Simulation summary

PET-MAD-S 1.6 (machine-learned potential) run on Be3AlPBi2 in P-6m2 (remark: without LO-TO splitting) finished: highest Γ-point phonon frequency = 584 cm-1
DFT-PBE run on zinc germanium nitride in R3m finished: cell length a = 3.224 Å, lattice constant c = 15.97 Å, calculated density = 5.754 g/cm³, mean NN distance = 1.898 Å, min. NN distance for Zn = 1.979 Å
PET-OMat-S (machine-learned potential) run on iron cobalt nickel phosphide (Fe3CoNi2P3) in Amm2 finished: compression modulus = 196 GPa
DFT-PBE run on SnTiSrBaO6 in F-43m, on the lattice of BaSrZrSnO6 finished: calculated band gap = 1.9 eV
DFT-PBE run on gallium titanium tantalum oxide (GaTiTaO6) in P42nm, at 5 GPa finished: harmonic average of the effective mass of holes over crystal directions = 1.834 m_0
DFT-PBE run on lead zirconium hafnium oxide (Pb2ZrHfO6) in P4/mmm, on the lattice of Pb2ZrTiO6 finished: mean NN distance = 2.202 Å, mean bond length between the Hf site and its 6 nearest neighbours = 2.034 Å
DFT (LDA) run on cubic strontium titanate, -1.5% uniaxial strain along [111] finished: cell length a = 3.852 Å, calculated density = 5.330 g/cm³, mean NN distance = 2.082 Å, min. O–1NN distance = 1.926 Å, longest O–X distance (X = first-shell neighbor) = 1.926 Å, average strain perpendicular to the loading direction = 0.390 % [expt.: unstrained SrTiO3 (Pm-3m): a = 3.905 Å (diffraction), density = 5118 kg/m³ (single crystal)]
HSEsol run on scandium indium nitride (ScInN2) in P3m1, -3% biaxial strain in the (0001) plane, other dimensions held finished: calculated band gap = 2.7 eV
SevenNet-l3i5 (machine-learned potential) run on neodymium aluminum gallium oxide (Nd2AlGaO6) in R-3, -1.5% biaxial strain in the (0001) plane finished: energy relative to the unstrained structure = 6.565 meV atom⁻¹, average in-plane normal stress (+ tensile, − compressive) = -6.261 GPa
DFT-r2SCAN run on c-silicon finished: compression modulus = 98 GPa [expt.: bulk modulus = 98 GPa (cubic diamond, 298 K)]
HSE06@PBE run on tungsten molybdenum oxide (W2MoO9) in Cmmm, -1% biaxial strain in the (010) plane finished: calculated minimum direct band gap = 2.582 eV
MS2 run on Hf3Zr3SiC2N3 in Cm, +1.6% biaxial strain in the (001) plane finished: density of electronic states g(E) within roughly 0.4 eV on either side of the Fermi level = 0.270 states/eV per atom
GFN1-xTB (tight binding) run on fcc copper finished: speed of sound (longitudinal, polycrystalline) = 3.580 km/s, S-wave velocity of the polycrystalline material = 1.567 km/s, Debye temperature ΘD from the average sound velocity = 218.8 K [expt.: longitudinal speed of sound = 5.01 km/s (approximate), transverse speed of sound = 2.3 km/s (fcc), Debye temperature = 343 K (fcc)]
DFT-HSE06 run on barium lead tin fluoride (BaPbSn2F8), atomically thin sheet, +1.5% biaxial strain in its plane finished: calculated minimum direct band gap = 5.491 eV
DFT-r2SCAN run on Pb2SnSeTe2 in Imm2, -1.6% biaxial strain in the (010) plane finished: cell length a = 4.419 Å, lattice constant b = 6.384 Å, lattice constant c = 13.39 Å, calculated density = 7.625 g/cm³, mean NN distance = 3.097 Å, min. Sn–1NN distance = 3.008 Å
DFT-PBE run on CrInCN in P4/mmm finished: calculated band gap = 0.0 eV
DFT-PBE run on Ge2SSe in R-3m (remark: without LO-TO splitting) finished: highest Γ-point phonon frequency = 191 cm-1
DFT-PBE run on GaIn7P4As4 in Pmm2, -0.8% biaxial strain in the (001) plane finished: energy relative to the unstrained structure = 0.918 meV atom⁻¹, average in-plane normal stress (+ tensile, − compressive) = -0.653 GPa
DFT-PBE run on Ca3SiGe5 in R3 finished: cell length a = 6.984 Å, lattice constant c = 14.96 Å, calculated density = 4.031 g/cm³, mean NN distance = 2.693 Å, min. Ge–1NN distance = 2.491 Å, longest Ge–X distance (X = first-shell neighbor) = 2.574 Å
DFT-PBEsol run on In2PN in P-4m2 finished: lowest optical-branch frequency at the BZ center (negative for an imaginary mode) = 80.32 cm-1
DFT-PBE run on ZrLi4S3O in Cmc21, on the lattice of Li4GeS3O finished: mean NN distance = 2.107 Å, average first-shell bond length around the Zr site = 1.964 Å
PET-MAD-S 1.6 (machine-learned potential) run on indium gallium thallium antimonide (InGaTlSb3) in Imm2 (remark: without LO-TO splitting) finished: highest Γ-point phonon frequency = 202 cm-1
DFT-PBE run on YBe2N2Cl in P-6m2 finished: E_f = -1.0 eV/atom
GFN1-xTB (tight binding) run on 4H-silicon carbide, +1.5% biaxial strain in the (0001) plane finished: energy relative to the unstrained structure = 7.590 meV atom⁻¹, average in-plane normal stress (+ tensile, − compressive) = 7.006 GPa
PET-OMat-S (machine-learned potential) run on thorium ruthenium germanide (ThRu2Ge2) in I4/mmm, +1.6% uniaxial strain along [110] finished: mean atomic volume = 19 Å³ per atom
DFT-PBEsol run on GaAlAsSb in P3m1, -2% biaxial strain in the (0001) plane finished: cell length a = 4.077 Å, lattice constant c = 6.930 Å, calculated density = 4.883 g/cm³, mean NN distance = 2.496 Å, min. Al–1NN distance = 2.478 Å, longest Al–X distance (X = first-shell neighbor) = 2.664 Å
PET-OMat-S (machine-learned potential) run on sodium aluminum silicide (NaAlSi) in P4/nmm, +1% biaxial strain in the (110) plane, other dimensions held (remark: without LO-TO splitting) finished: highest Γ-point phonon frequency = 370 cm-1
CHGNet 0.3.0+D3(BJ) (machine-learned potential) run on Mg3SeTe2 in P3m1 finished: mean atomic volume = 30 Å³ per atom
PET-OMat-S (machine-learned potential) run on InGaAsSb in Pmm2, +6.75% shear strain between [100] and [010] finished: energy relative to the unstrained structure = 7.384 meV atom⁻¹, shearing stress = 1.176 GPa
DFT-r2SCAN run on molybdenum tantalum vanadium oxide (MoTa2VO8) in Cm, -0.5% biaxial strain in the (001) plane finished: highest spin moment of any atom = 1.634 μ_B
DFT-PBEsol run on TiGeO4 in Cmmm, on the lattice of HfGeO4 (remark: doubtful) finished: average high-frequency dielectric constant = 6.552, isotropically averaged refractive index n(λ → ∞) = 2.560
MACE-MPA-0 (machine-learned potential) run on In3GaP4 in R3m finished: mean atomic volume = 25 Å³ per atom